DFT results

Task: estimate the PBE+U result for orthorhombic Hg2MnF4 (space group Pbam).
Answer: maximum local spin moment 4.660 μB

Task: estimate the DFT-PBEsol result for SnSi3C2Ge2 (space group P3m1) (remark: doubtful: it includes the strain energy of another functional's geometry).
Answer: enthalpy of formation 0.20 eV per atom

Task: estimate the AM05 result for PbFe2TiO6 (space group R3) (+1% biaxial strain in the (0001) plane).
Answer: magnetization M 0.00 μB/atom

Task: estimate the DFT (r2SCAN) result for monoclinic NbW2Mo2 (space group Cm) (+2.4% (001) biaxial strain).
Answer: maximum first-shell Nb–neighbour separation r_max 2.840 Å and ε_⊥ (normal to the (001) plane) -2.138 %

Q: What does PET-OMat-S (machine-learned potential) give for LaHg2 (space group P6/mmm) (-1% biaxial strain in the (0001) plane) (remark: without LO-TO splitting)?
A: The highest phonon wavenumber at q = 0 (without LO–TO splitting) is 114 cm⁻¹.

Task: estimate the TPSS result for tetragonal LuRe4Al8 (space group I4/mmm) (under an applied pressure of 4 GPa).
Answer: DOS within ~0.4 eV of E_F 0.357 states/eV per atom

Task: estimate the PET-OMat-S+D3(BJ) (machine-learned potential) result for monoclinic SnPtS4 (space group P2/m).
Answer: atomic volume 19.8 Å³ per atom

Q: What does rev-vdW-DF2 give for CsRbBiTlCl6 (space group F-43m) (remark: without LO-TO splitting)?
A: The highest phonon wavenumber at q = 0 (without LO–TO splitting) is 262 cm⁻¹.

Task: estimate the DFT (LDA) result for β-lithium nitride (+2.25% (10-10) biaxial strain).
Answer: lowest q = 0 optical phonon frequency ν_opt (minus sign if imaginary) 225.3 cm⁻¹, average high-frequency dielectric constant 5.396 and polarization-averaged long-wavelength refractive index 2.323
When unstrained Li3N (P6/mmm) is measured, the refractive index is 2.12 (at 589 nm).

Task: estimate the EAM (force field) result for hexagonal NiPtAl6 (space group P-6m2).
Answer: atomic volume 16.9 Å³ per atom

Task: estimate the DFT-PBE result for trigonal Zn6Se5Te (space group P3m1).
Answer: incompressibility 53 GPa

Q: What does PET-OMat-S (machine-learned potential) give for alpha-PbO2-type SnO2 (space group Pbcn)?
A: The arithmetic mean of the Voigt and Reuss shear moduli is 77.20 GPa, the E_VRH is 200.6 GPa, the Poisson's ratio from the Hill-averaged bulk and shear moduli is 0.299, the longitudinal wave speed c_L in a polycrystal is 6.324 km s⁻¹, the aggregate shear-wave velocity V_S is 3.384 km s⁻¹ and the Debye temperature (elastic) is 486.5 K.
As measured, SnO2 (P42/mnm) has a shear modulus of 101.7 GPa, a Young's modulus of 263 GPa (298 K), a longitudinal speed of sound of 7.05 km/s and a Debye temperature of 570 K. As measured, SnO2 (rutile, P42/mnm) has a Poisson's ratio of 0.294 (298 K, Hill average from single-crystal constants, ultrasonic pulse) and a transverse speed of sound of 3.818 km/s (298 K, Hill average from single-crystal constants, ultrasonic pulse).

Task: estimate the HSE06@PBE result for trigonal Y6GaAlN8 (space group P3m1).
Answer: calculated E_g^dir 2.143 eV

Q: What does PBE+D3 give for β-gallium(II) sulfide (space group P63/mmc) (-0.75% (0001) biaxial strain)?
A: The atomic volume is 21.9 Å³ per atom.
In the lab, unstrained GaS (P63/mmc) shows a volume of 21.57 Å³/atom (diffraction).

Q: What does PBE+U give for cubic Mn6CdO8 (space group Fm-3m)?
A: The maximum local spin moment is 4.270 μB.

Task: estimate the MACE-MPA-0 (machine-learned potential) result for monoclinic Zr3Si3N8 (space group C2).
Answer: atomic volume 12.2 Å³ per atom

Q: What does DFT-PBEsol give for orthorhombic ZrIrSi (space group Pnma)?
A: The DOS within ~0.4 eV of E_F is 0.531 states/eV per atom.

Q: What does PET-OMat-S (machine-learned potential) give for trigonal SnSiP2 (space group P3m1) (remark: without LO-TO splitting)?
A: The highest phonon wavenumber at q = 0 (without LO–TO splitting) is 491 cm⁻¹.

Q: What does MACE-MPA-0 (machine-learned potential) give for monoclinic ZrTiSi2 (space group Pm)?
A: The enthalpy of formation is -0.83 eV per atom.

Task: estimate the DFT-PBE result for CsCl-type SrCd.
Answer: atomic volume 33.6 Å³ per atom
When SrCd (Pm-3m) is measured, the volume is 32.07 Å³/atom (diffraction).

Task: estimate the DFT (LDA) result for orthorhombic MgCuO2 (space group Amm2).
Answer: DOS within ~0.2 eV of E_F 0.407 states/eV per atom and Fermi velocity averaged over the Fermi surface 3.393 10⁵ m/s

Q: What does DFT-PBE give for Pb4HgSnS6 (space group P-3m1)?
A: The theoretical density is 7.223 g/cm3, the mean nearest-neighbor separation is 2.931 Å, the a is 4.183 Å, the unit-cell parameter c is 20.33 Å and the average distance from the S site to its 6 nearest neighbors is 2.951 Å.

Task: estimate the GW (G0W0@PBE) result for tetragonal MgZnO2 (space group P-4m2) (-1.2% (100) biaxial strain).
Answer: calculated E_g^dir 3.613 eV
In experiments on MgZnO2 (alloy, P63mc), the band gap is 4.5 eV (film).

Q: What does DFT-PBE give for orthorhombic Ti2MoWCN (space group Imm2) (+0.5% (001) biaxial strain)?
A: The a is 4.217 Å, the lattice parameter b is 4.298 Å, the unit-cell parameter c is 8.430 Å, the theoretical density is 8.728 g/cm3, the mean nearest-neighbor separation is 2.040 Å and the shortest C–neighbor distance in the first coordination shell is 2.056 Å.

Task: estimate the optB88-vdW result for orthorhombic Ge3Si5 (space group Cmm2) (under an applied pressure of 6 GPa) (remark: without LO-TO splitting).
Answer: highest phonon wavenumber at q = 0 (without LO–TO splitting) 513 cm⁻¹

Task: estimate the PET-MAD-S 1.6 (machine-learned potential) result for cubic Cu (copper) (space group Fm-3m) (under an applied pressure of 5 GPa).
Answer: atomic volume 11.1 Å³ per atom
In the lab, Cu (Fm-3m) at ambient pressure shows a volume of 11.60 Å³/atom (diffraction).

Task: estimate the DFT (LDA) result for Hf2Zr2AuCu (space group C2/m) (-3% biaxial strain in the (010) plane).
Answer: DOS within ~0.2 eV of E_F 0.573 states/eV per atom

Q: What does SevenNet-l3i5+D3(BJ) (machine-learned potential) give for tetragonal BaHgAsF (space group P4/nmm) (remark: without LO-TO splitting)?
A: The highest phonon wavenumber at q = 0 (without LO–TO splitting) is 235 cm⁻¹.

Task: estimate the DFT-PBEsol result for trigonal InGaN2 (space group P3m1).
Answer: a 3.354 Å, unit-cell parameter c 11.00 Å, theoretical density 6.586 g/cm3 and mean nearest-neighbor separation 2.009 Å

Q: What does DFT-PBEsol give for Li2HgBi (space group F-43m)?
A: The DOS within ~0.2 eV of E_F is 0.581 states/eV per atom and the Fermi velocity averaged over the Fermi surface is 5.228 10⁵ m/s.

Q: What does DFT-PBEsol give for orthorhombic Y2Pt8GaAl (space group Cmmm) (at the lattice parameters of Y2Ni8GaAl)?
A: The mean nearest-neighbor separation is 2.461 Å and the average Pt-site bond length (first coordination sphere) is 2.444 Å.

Task: estimate the PW91 result for orthorhombic AgCaAlAs2 (space group Pmmm).
Answer: calculated VBM–CBM gap 0.00 eV